Computed values

Calculations on the (100) surface of MnP-type nickel monosilicide (t_film = 5.2 Å) with LDA yield a density of states within about 0.2 eV of the Fermi level of 0.709 states/eV per atom.

Calculations on Pb replacing Bi (Pb_Bi) (site 3 of 3) in nevskite (bismuth monoselenide) (5.56% Pb-doped) with PBE+D3(BJ) yield a lattice constant a of 4.188 Å, a lattice constant c of 22.93 Å, a mean distance from the doped site to its 6 nearest neighbours of 3.059 Å and a change in volume per atom of -0.300 %.

Calculations on Ge replacing P (Ge_P) in ordered AlP0.25As0.5Sb0.25 (space group #156) (1 of 4 replaced) with PBE yield a lattice constant a of 4.083 Å, a lattice constant c of 13.61 Å, a mean distance from the doped site to its 4 nearest neighbours of 2.461 Å and a change in volume per atom of 0.709 %.

With PBE, we obtain for Cd6S3SeTe2 (space group #157) a longitudinal speed of sound in a polycrystal of 3.519 km/s, a transverse speed of sound in a polycrystal of 1.698 km/s and an elastic Debye temperature of 183.2 K.

Calculations on a two-dimensional (2D) nanosheet of boron nitride (space group #42) (2 monolayers) with rev-vdW-DF2 yield an ionization energy of 5.92 eV.

Calculations on rhenium trioxide (space group #182) (+1.5% biaxial strain in the (0001) plane) with PBEsol yield a lattice constant a of 4.920 Å. Experimentally, unstrained ReO3 (P6322) has a = 4.848, c = 4.48 Å.

With PBE+D3(BJ), we obtain for a thin film exposing the (10-10) face of cadmium selenide (≈15 Å thick, Se → S substitution at the outermost Se sites) a calculated smallest direct gap of 1.178 eV.

With r²SCAN, we obtain for a neutral In vacancy (V_In) in ordered Ba2MgInSi1.5Ge0.5 (space group #42) (24-atom cell, chemical potentials of the pure elements) a defect formation energy of 1.68 eV.

With PBEsol, we obtain for the (001) surface of rocksalt indium nitride (t_film = 9.3 Å) a mean distance to the nearest neighbour of 2.305 Å, a distance between the film's outermost nuclei of 6.950 Å and a shortest distance between two atoms of 2.302 Å.

Calculations on a neutral O vacancy (site 3 of 5) in CdZn4O5 (space group Cm) (30-atom cell) with PBE yield a mean outward shift of the defect site's first shell of neighbours of -0.174 Å and a largest shift of a host atom of 0.359 Å.

Calculations on the (010) surface of scandium monogermanide (space group #63) (t_film = 5.1 Å) with PBE yield a density of states within about 0.2 eV of the Fermi level of 0.804 states/eV per atom.

Calculations on the (010) surface of Lu2Sc3N5 (space group Immm) (9.2 Å film) with PBE yield a surface energy of 1.17 J/m2.

Calculations on the (100) surface of Pt3Au2Cu (space group C2/m) (8.5 Å film) with EAM (force field) yield a surface energy of 1.88 J/m2.

Calculations on Al substituting for In in Sc3InN4 (space group C2/m) (1 in 4) with r²SCAN yield a substitution energy of -2.35 eV.

Calculations on the (010) surface of PtSeTe (space group Cm) (5.9 Å film) with PBEsol yield a surface energy of 0.86 J/m2.

With PBE0@PBE, we obtain for the (110) surface of B1 rubidium bromide (t_film = 19.4 Å) a calculated band gap of 5.71 eV. In the lab, bulk RbBr (NaCl structure, Fm-3m) shows a band gap of 7.2 eV.

With PET-OMAD-S (machine-learned potential), we obtain for a neutral N vacancy (V_N) (next to 1 Hf and 5 Ti) in HfN3Ti2 (space group #139) (30-atom cell, chemical potentials of the pure elements) a defect formation energy of 3.00 eV.

With PBE, we obtain for the (10-10) surface of TaAl (space group R-3m) (6.7 Å film) a work function of 4.18 eV.

Calculations on ordered AlSb0.5As0.5 (space group #115) with PBE yield a calculated widest gap near the Fermi level of 0.716 eV and a calculated gap between filled and empty levels of 0.716 eV.

With MACE-MPA-0 (machine-learned potential), we obtain for Cd3In (space group #166) (remark: doubtful: it relaxed to a cell whose proportions differ from the given one's by over 8%; without LO-TO splitting) a top optical phonon of 108 cm-1.

With WC, we obtain for zincblende germanium carbide a highest zone-centre vibration of the computed cell of 754.2 cm⁻¹ and an energy of mixing from Ge and C in the Fd-3m structure of 374.5 meV/atom.

With PET-OMAD-S+D3(BJ) (machine-learned potential), we obtain for ordered Al0.75Ga0.25Te0.25Se0.75 (space group #8) a volume of 24.5 Å³/atom.

Calculations on ordered ZnSe0.8Te0.2 (space group #119) with PBEsol yield a volume of 23.4 Å³/atom.

Calculations on a neutral Se vacancy (V_Se) (6-fold site) in a sheet of GeSb2Se2Te2 (28-atom simulation cell) with PBE (remark: doubtful) yield an ionization energy of 5.70 eV.